Calculated properties

| compound | symmetry | case | functional | remark | result | expt. |
|---|---|---|---|---|---|---|
| LaCoGe₆ | #123 | - | DFT-LDA | doubtful | density of states within about 0.2 eV of the Fermi level 0.603 states/eV per atom | - |
| Al₃NiRu | #156 | - | GGA-PBEsol | - | density of states within about 0.2 eV of the Fermi level 0.622 states/eV per atom; shear modulus (Hill average) 67.20 GPa; Young's modulus (Hill average) 174.9 GPa; elastic constant C11 223.0 GPa; elastic constant C12 102.9 GPa; elastic constant C13 96.07 GPa | - |
| Zr2Hf2Ge3 | C2/m | - | GGA-PBEsol | - | density of states within about 0.2 eV of the Fermi level 0.491 states/eV per atom | - |
| CN | F-43m | - | vdW-DF-cx | - | density of states within about 0.2 eV of the Fermi level 0.600 states/eV per atom; mean Fermi velocity 6.010 10⁵ m/s | - |
| HfNbGaC | #6 | - | DFT-LDA | - | density of states within about 0.2 eV of the Fermi level 0.400 states/eV per atom | - |
| Ni₂CoSn | #216 | - | MS1 | - | density of states within about 0.2 eV of the Fermi level 0.714 states/eV per atom; mean Fermi velocity 4.783 10⁵ m/s; spin polarisation near the Fermi level -39.95 %; largest spin moment on one atom 1.651 μB | - |
| Sn₂Hg₂SeTe₃ | #139 | - | r2SCAN meta-GGA | - | density of states within about 0.2 eV of the Fermi level 0.316 states/eV per atom | - |
| V₅Se₄ | #87 | using the Ta₅Se₄ cell parameters | HSE06 hybrid DFT | doubtful: this method may have relaxed the cell to another structure than the given one | density of states within about 0.2 eV of the Fermi level 0.597 states/eV per atom | - |
| Ag₃Sn₄ | #166 | using the Ag₃Al₄ cell parameters | r2SCAN meta-GGA | doubtful: the k-mesh, or the interpolation on it, may be too coarse | density of states within about 0.2 eV of the Fermi level 0.301 states/eV per atom | - |
| NbVN2 | Pmm2 | +1% uniaxial strain along [010] | GGA-PBEsol | - | density of states within about 0.2 eV of the Fermi level 0.138 states/eV per atom; energy relative to the unstrained cell 1.542 meV/atom; uniaxial stress, positive in tension 5.340 GPa | - |
| Ga₂Sb₂NP₃ | #156 | - | MS2 | - | density of states within about 0.2 eV of the Fermi level 0.204 states/eV per atom | - |
| Ag₅Cu₃ | #10 | under biaxial strain of +1.6% in the (001) plane, other dimensions fixed | HSE06 hybrid DFT | - | density of states within about 0.2 eV of the Fermi level 0.257 states/eV per atom | - |
| CO2 | Fm-3m | - | DFT-LDA | - | density of states within about 0.2 eV of the Fermi level 0.584 states/eV per atom; mean Fermi velocity 4.242 10⁵ m/s; energy relative to the Pa-3 structure 3404 meV/atom | - |
| FeCoPd₆ | #123 | - | HSE06 hybrid DFT | doubtful: the run may have ended in a false, metastable or unconverged electronic or spin state | density of states within about 0.2 eV of the Fermi level 0.458 states/eV per atom; spin polarisation near the Fermi level -55.14 %; largest spin moment on one atom 3.814 μB | - |
| Pt2NiCuAl6 | P3m1 | on the lattice of Pt2NiAgAl6 | optPBE-vdW | - | density of states within about 0.2 eV of the Fermi level 0.208 states/eV per atom | - |
| MoP₂ | #36 | P = 3 GPa | rev-vdW-DF2 | - | density of states within about 0.2 eV of the Fermi level 0.169 states/eV per atom | - |
| Zr₃S₂Se₂Te₂ | #156 | using the Mo₃S₂Se₂Te₂ cell parameters | rev-vdW-DF2 | - | density of states within about 0.2 eV of the Fermi level 0.663 states/eV per atom | - |
| Y₃Rh₂Pt | #123 | using the Sc₃Rh₂Pt cell parameters | r2SCAN meta-GGA | doubtful | density of states within about 0.2 eV of the Fermi level 0.368 states/eV per atom | - |
| NiIrCu₆ | #123 | (001) in-plane biaxial strain of -1% | SOGGA | - | density of states within about 0.2 eV of the Fermi level 0.753 states/eV per atom; energy relative to the unstrained cell 0.884 meV/atom; mean in-plane stress, positive in tension -1.074 GPa | - |
| HfNbSiGe | P21/m | - | r2SCAN meta-GGA | - | density of states within about 0.2 eV of the Fermi level 0.394 states/eV per atom | - |
| W₅Al₂C₃ | #166 | - | r2SCAN meta-GGA | - | density of states within about 0.2 eV of the Fermi level 0.638 states/eV per atom | - |
| Pd₄Au₅ | #12 | - | HSEsol | - | density of states within about 0.2 eV of the Fermi level 0.230 states/eV per atom | - |
| SnTe₃ | #129 | - | HSE06 hybrid DFT | - | density of states within about 0.2 eV of the Fermi level 0.382 states/eV per atom; shear modulus (Hill average) 14.34 GPa; Young's modulus (Hill average) 38.90 GPa; elastic constant C11 83.37 GPa; elastic constant C12 60.82 GPa; elastic constant C13 25.08 GPa | - |
| Nb₃Cu | #223 | - | HSE06 hybrid DFT | - | density of states within about 0.2 eV of the Fermi level 1.152 states/eV per atom | - |
| Fe₂Ni₅Zn | #139 | - | HSE06 hybrid DFT | - | density of states within about 0.2 eV of the Fermi level 0.375 states/eV per atom; spin polarisation near the Fermi level -45.06 %; largest spin moment on one atom 3.200 μB | - |
| Mg3In2Ga3 | Immm | - | GGA-PBEsol | - | density of states within about 0.2 eV of the Fermi level 0.388 states/eV per atom | - |
| ZrMg2Ga | I4/mmm | on the lattice of ZrIn2Ga | GGA-PBEsol | - | density of states within about 0.2 eV of the Fermi level 1.060 states/eV per atom; mean Fermi velocity 3.026 10⁵ m/s | - |
| Ti₃NbFe | #12 | P = 2 GPa | OFR2 | - | density of states within about 0.2 eV of the Fermi level 1.014 states/eV per atom | - |
| MoCr2C | Cmcm | +1.5% uniaxial strain along [100] | rSCAN | - | density of states within about 0.2 eV of the Fermi level 0.714 states/eV per atom | - |
| BaCuGa3 | I4mm | +1.6% biaxial strain in the (001) plane | GGA-PBEsol | - | density of states within about 0.2 eV of the Fermi level 0.434 states/eV per atom; energy relative to the unstrained cell 2.617 meV/atom; mean in-plane stress, positive in tension 1.302 GPa | - |
| CoPt | #164 | using the CoNi cell parameters | GGA-PBEsol | - | density of states within about 0.2 eV of the Fermi level 0.660 states/eV per atom; mean Fermi velocity 5.267 10⁵ m/s; spin polarisation near the Fermi level -14.90 %; largest spin moment on one atom 1.615 μB | CoPt (P4/mmm): ordered moment 1.7 μB (for Co, on a powder) |
| Fe₂In₃ | #164 | - | HSE06 hybrid DFT | - | density of states within about 0.2 eV of the Fermi level 0.252 states/eV per atom; spin polarisation near the Fermi level -9.78 %; largest spin moment on one atom 2.909 μB | - |